DFT results

[MACE-MPA-0+D3(BJ) (machine-learned potential)] Sn3S4Se2 (P3m1): heat of formation = -0.50 eV atom⁻¹
[r²SCAN] ZrO2 (Pca21), at 7.5 GPa: computed direct gap Eg,dir = 4.529 eV; vs measured: ZrO2 (monoclinic, P21/c) at ambient pressure: smallest direct gap 5.3 eV (electron energy loss spectroscopy)
[PBE] trigonal In₃NiPd (P3m1, No. 156), +1.5% strain applied along the [0001] axis: cell volume per atom = 19.8 Å3/atom
[PBE] S₂Sn, nanosheet, biaxial strain ε∥ = +0.75%: conduction band minimum below the vacuum level = 5.27 eV
[HSEsol] orthorhombic ordered In₀.₂₅Ga₀.₇₅P₀.₇₅As₀.₂₅ (Amm2, No. 38): computed direct gap Eg,dir = 1.646 eV
[PBE0@PBE] orthorhombic Cd₂MgS₃ (Imm2, No. 44): computed band-gap energy = 3.45 eV
[rev-vdW-DF2] monoclinic ordered W₀.₅Mo₀.₅Te₂ (C2/m, No. 12), -0.75% strain applied along the [010] axis: cell volume per atom = 25.3 Å3/atom
[PBEsol] orthorhombic AlAsPSb (Pmn2₁, No. 31): heat of formation = -0.05 eV atom⁻¹
[PET-OMAD-S (machine-learned potential)] Rb2HgF4 (I4/mmm): cell volume per atom = 20.5 Å3/atom
[r²SCAN] orthorhombic ordered Ba₀.₅Sr₀.₅HfO₃ (Imm2, No. 44), under 10 GPa pressure: relative volume variation = -5.263 %
[SCAN] wurtzite AlN (P6₃mc, No. 186): computed band-gap energy = 4.73 eV; vs measured: band gap 6.1 eV (direct)
[PBEsol] monoclinic Cd₆SeSnTe₆ (Cm, No. 8) (remark: doubtful: it includes the strain energy of another functional's geometry): heat of formation = -0.27 eV atom⁻¹